Calculated properties

Q: What does PET-OMat-S (machine-learned potential) give for alpha-BaHfP2O8 (-0.75% strain applied along the [001] axis)?
A: The volume per atom is 15.4 A^3/atom.

Task: estimate the AM05 result for tetragonal copper cadmium germanium selenide (+1.6% strain applied along the [100] axis).
Answer: volume per atom 23.6 A^3/atom

Task: estimate the r²SCAN result for CaPdNiP2 in I-4m2, no. 119 (+3.6% strain applied along the [001] axis).
Answer: volume per atom 15.6 A^3/atom

Q: What does LDA give for wurtzite BP in P63mc?
A: The volume per atom is 11.3 A^3/atom.
Experimentally, BP (F-43m) has a volume of 11.68 Å³/atom (diffraction).

Task: estimate the r2SCAN+rVV10 result for Mg5ZnTe6 in P-31m, no. 162.
Answer: volume per atom 25.6 A^3/atom

Q: What does TM give for LaCuO2 in P6_3/mmc, no. 194?
A: The volume per atom is 18.0 A^3/atom.
Experimentally, LaCuO2 (R-3m) has a volume of 18.10 Å³/atom (diffraction).

Q: What does HSE06 give for HfNbSi2C4 in P3m1, no. 156 (-1.5% isotropic strain within the (0001) plane)?
A: The volume per atom is 12.3 A^3/atom.

Task: estimate the r2SCAN0 result for Al3NPAs in P3m1, no. 156 (P = 4 GPa).
Answer: volume per atom 16.7 A^3/atom

Task: estimate the r²SCAN result for Cs2Sr2PAs in P4mm.
Answer: volume per atom 40.4 A^3/atom

Task: estimate the PET-OMat-S (machine-learned potential) result for CrFeCoSi in F-43m, no. 216.
Answer: volume per atom 11.3 A^3/atom

Q: What does r²SCAN give for calcium metavanadate in C2/m, no. 12?
A: The volume per atom is 14.2 A^3/atom.

Task: estimate the AM05 result for Hf2N2Se in P-3m1.
Answer: volume per atom 14.6 A^3/atom

Task: estimate the PBEsol result for ordered Mg0.2Zn0.8S0.6Te0.4 in Imm2, no. 44.
Answer: volume per atom 23.2 A^3/atom

Q: What does PET-OMAD-S (machine-learned potential) give for zircon-type yttrium arsenate in I4_1/amd, no. 141?
A: The volume per atom is 13.2 A^3/atom.
As measured, it has a volume of 12.40 Å³/atom (diffraction).

Task: estimate the r2SCAN+rVV10 result for ordered Sn0.25Ge1.75C in P3m1, no. 156.
Answer: volume per atom 15.8 A^3/atom

Task: estimate the SevenNet-l3i5 (machine-learned potential) result for Mn4Rh4BiSb3 in P-43m.
Answer: volume per atom 19.4 A^3/atom

Task: estimate the r2SCAN+rVV10 result for copper chromium diselenide in R3m, no. 160 (P = 15 GPa).
Answer: volume per atom 16.5 A^3/atom
When CuCrSe2 (R3m) at ambient pressure is measured, the volume is 18.89 Å³/atom (diffraction).

Task: estimate the r²SCAN result for wolframite-type indium vanadate (+0.75% isotropic strain within the (100) plane).
Answer: volume per atom 11.1 A^3/atom
In the lab, unstrained InVO4 (Cmcm) shows a volume of 13.53 Å³/atom (diffraction).

Task: estimate the r²SCAN result for CaMgPtGe2 in I-4m2, no. 119.
Answer: volume per atom 19.3 A^3/atom

Task: estimate the r²SCAN result for Mg2GeSe4 in Fd-3m, no. 227.
Answer: volume per atom 23.1 A^3/atom

Q: What does PET-OMAD-S (machine-learned potential) give for SrZn2N2 in P-3m1, no. 164?
A: The volume per atom is 13.2 A^3/atom.

Task: estimate the HSE06 result for Rh3PtAl4 in Pmmm, no. 47 (P = 3 GPa).
Answer: volume per atom 13.2 A^3/atom

Q: What does HSE06 give for Ta2MoN3 in R32, no. 155 (+1% strain applied along the [0001] axis)?
A: The volume per atom is 10.5 A^3/atom.

Q: What does r2SCAN+SOC give for TaTiGe in Fmmm, no. 69?
A: The volume per atom is 16.4 A^3/atom.